Simulation summary

WC gives CrFeGa<sub>2</sub> (P4/mmm, no. 123) an electronic DOS in a window of about ±0.4 eV centered on the Fermi energy of 0.756 states/eV per atom and a maximum local spin moment of 2.970 Bohr magnetons.
DFT-PBEsol predicts that Ag<sub>2</sub>CoSn (Pm, no. 6) (spins antiparallel between neighbouring (010) planes) has an electronic DOS in a window of about ±0.4 eV centered on the Fermi energy of 0.749 states/eV per atom, a maximum local spin moment of 1.409 Bohr magnetons and a total energy with respect to the ferromagnetically initialised solution of -10.47 meV per Co atom.
r2SCAN+D3(BJ) gives InB<sub>2</sub>As<sub>3</sub> (P-6m2, no. 187) an electronic DOS in a window of about ±0.4 eV centered on the Fermi energy of 0.275 states/eV per atom.
DFT-PBE gives RuCo<sub>2</sub>NiSi<sub>8</sub> (P2/m, no. 10) ((100) biaxial strain, ε = -1.2%) an electronic DOS in a window of about ±0.4 eV centered on the Fermi energy of 0.358 states/eV per atom, a total energy per atom referenced to zero strain of 2.799 meV atom⁻¹ and a mean in-plane normal stress in the tension-positive convention of -2.825 GPa.
SCAN gives Mo3AlC2 (P63/mmc) an electronic DOS in a window of about ±0.4 eV centered on the Fermi energy of 0.681 states/eV per atom.
DFT-PBE gives Ti4Co7Ge6 (Im-3m) (remark: doubtful) an electronic DOS in a window of about ±0.4 eV centered on the Fermi energy of 0.614 states/eV per atom.
PBE+D3(BJ) gives TaWS<sub>2</sub>Se<sub>2</sub> (Pm, no. 6) an electronic DOS in a window of about ±0.4 eV centered on the Fermi energy of 0.348 states/eV per atom.
DFT (LDA) predicts that TaNbMo<sub>2</sub>Al<sub>12</sub> (Pmmm, no. 47) has an electronic DOS in a window of about ±0.4 eV centered on the Fermi energy of 0.404 states/eV per atom.
DFT-PBEsol gives PbCdTe<sub>2</sub> (R-3m, no. 166) an electronic DOS in a window of about ±0.4 eV centered on the Fermi energy of 0.159 states/eV per atom.
PW91 predicts that IrCu<sub>3</sub>Al<sub>8</sub> (C222, no. 21) has an electronic DOS in a window of about ±0.4 eV centered on the Fermi energy of 0.369 states/eV per atom.
DFT-PBEsol predicts that NbGe<sub>3</sub>O<sub>8</sub> (R-3m, no. 166) (at p = 2.5 GPa) (remark: doubtful: the average over energy may be far from the value at the Fermi level itself, and can even change the other way) has an electronic DOS in a window of about ±0.4 eV centered on the Fermi energy of 0.199 states/eV per atom.
DFT-PBE predicts that Ta<sub>3</sub>Nb<sub>3</sub>C<sub>2</sub>N<sub>4</sub> (Pm, no. 6) ((010) biaxial strain, ε = -0.5%) has an electronic DOS in a window of about ±0.4 eV centered on the Fermi energy of 0.242 states/eV per atom, a total energy per atom referenced to zero strain of 1.221 meV atom⁻¹ and a mean in-plane normal stress in the tension-positive convention of -3.166 GPa.
DFT (LDA) gives Pt<sub>8</sub>GeSi<sub>7</sub> (Pm, no. 6) ((100) biaxial strain, ε = +3%) an electronic DOS in a window of about ±0.4 eV centered on the Fermi energy of 0.291 states/eV per atom.
DFT-r2SCAN predicts that Mn<sub>2</sub>Fe<sub>3</sub>Ni<sub>7</sub> (Fmmm, no. 69) ((001) biaxial strain, ε = +0.5%) has an electronic DOS in a window of about ±0.4 eV centered on the Fermi energy of 0.645 states/eV per atom, a spin polarisation near the Fermi level of -52.22 % and a maximum local spin moment of 3.389 Bohr magnetons.
DFT-PBEsol gives Ba3FeN3 (P63/m) (-4.5% biaxial strain in the (0001) plane) an electronic DOS in a window of about ±0.4 eV centered on the Fermi energy of 0.352 states/eV per atom, a maximum local spin moment of 1.409 Bohr magnetons, a total energy per atom referenced to zero strain of 31.45 meV atom⁻¹ and a mean in-plane normal stress in the tension-positive convention of -6.136 GPa.
PBE+D3(BJ) predicts that TaPI (P-6m2, no. 187) (under +3% shear between [11-20] and [1-100]) has an electronic DOS in a window of about ±0.4 eV centered on the Fermi energy of 0.583 states/eV per atom, a total energy per atom referenced to zero strain of 3.073 meV atom⁻¹ and a shear component of the stress tensor of 1.496 GPa.
DFT-r2SCAN gives Hf<sub>2</sub>ZrNbO<sub>8</sub> (Cmmm, no. 65) (remark: doubtful) an electronic DOS in a window of about ±0.4 eV centered on the Fermi energy of 0.326 states/eV per atom.
WC predicts that Fe<sub>3</sub>Se<sub>4</sub> (C2/m, no. 12) (spin polarisation off) has an electronic DOS in a window of about ±0.4 eV centered on the Fermi energy of 0.917 states/eV per atom.
DFT-PBE gives HfWO<sub>4</sub> (Pc, no. 7) an electronic DOS in a window of about ±0.4 eV centered on the Fermi energy of 0.366 states/eV per atom.
DFT-PBE predicts that Ca<sub>2</sub>Au<sub>3</sub>Sb<sub>3</sub>O<sub>8</sub> (R32, no. 155) (constrained to the Sr<sub>2</sub>Au<sub>3</sub>Sb<sub>3</sub>O<sub>8</sub> lattice) has an electronic DOS in a window of about ±0.4 eV centered on the Fermi energy of 0.374 states/eV per atom.
r2SCAN+rVV10 predicts that MoCr<sub>3</sub>O<sub>8</sub> (Pm, no. 6) has an electronic DOS in a window of about ±0.4 eV centered on the Fermi energy of 0.310 states/eV per atom, a spin polarisation near the Fermi level of 70.51 % and a maximum local spin moment of 2.171 Bohr magnetons.
DFT (LDA) gives CrMnV2O8 (C2/m) (-1% biaxial strain in the (001) plane) (remark: doubtful) an electronic DOS in a window of about ±0.4 eV centered on the Fermi energy of 0.337 states/eV per atom.
DFT (LDA) gives Nb<sub>3</sub>MoSe<sub>8</sub> (Pmm2, no. 25) (remark: doubtful: the k-mesh, or the interpolation on it, may be too coarse) an electronic DOS in a window of about ±0.4 eV centered on the Fermi energy of 0.630 states/eV per atom.
DFT-PBEsol predicts that WMoN<sub>2</sub> (C2/m, no. 12) (under uniaxial strain of +0.8% in the [010] direction) has an electronic DOS in a window of about ±0.4 eV centered on the Fermi energy of 0.442 states/eV per atom, a total energy per atom referenced to zero strain of 0.994 meV atom⁻¹ and a uniaxial stress (tension positive) of 4.207 GPa.
DFT-PBE predicts that spinel FeCr<sub>2</sub>S<sub>4</sub> (at p = 2 GPa) has an electronic DOS in a window of about ±0.4 eV centered on the Fermi energy of 0.465 states/eV per atom, a spin polarisation near the Fermi level of 85.77 % and a maximum local spin moment of 2.975 Bohr magnetons. In experiments on FeCr2S4 (Fd-3m) at ambient pressure, the ordered moment is 4.2 μB (powder, for Fe, neutron diffraction).
DFT-PBEsol predicts that Ta<sub>2</sub>CuNiAl<sub>8</sub> (P4/mmm, no. 123) has an electronic DOS in a window of about ±0.4 eV centered on the Fermi energy of 0.490 states/eV per atom.
WC predicts that W<sub>2</sub>MoCrC<sub>4</sub> (Pmm2, no. 25) (44% unlike-species pairs, Pmm2 ordering) has an electronic DOS in a window of about ±0.4 eV centered on the Fermi energy of 0.247 states/eV per atom.
BLYP predicts that Mo<sub>3</sub>P (I-42m, no. 121) (under uniaxial strain of +1.6% in the [100] direction) has an electronic DOS in a window of about ±0.4 eV centered on the Fermi energy of 0.712 states/eV per atom.
SCAN predicts that HfNb<sub>3</sub>Si<sub>2</sub>C<sub>6</sub> (P3m1, no. 156) has an electronic DOS in a window of about ±0.4 eV centered on the Fermi energy of 0.247 states/eV per atom.
DFT-r2SCAN predicts that rutile VO<sub>2</sub> (P4<sub>2</sub>/mnm, no. 136) (ferromagnetic) has an electronic DOS in a window of about ±0.4 eV centered on the Fermi energy of 0.445 states/eV per atom, a spin polarisation near the Fermi level of 99.97 % and a maximum local spin moment of 0.915 Bohr magnetons.
PBEsol+D3 predicts that Cu2AsBr (P3m1, No. 156) has an electronic DOS in a window of about ±0.4 eV centered on the Fermi energy of 0.409 states/eV per atom.
DFT (LDA) gives CoNi4Si10 (I4/m) (+1.5% shear strain between [001] and [100]) an electronic DOS in a window of about ±0.4 eV centered on the Fermi energy of 0.223 states/eV per atom, a total energy per atom referenced to zero strain of 1.058 meV atom⁻¹ and a shear component of the stress tensor of 1.782 GPa.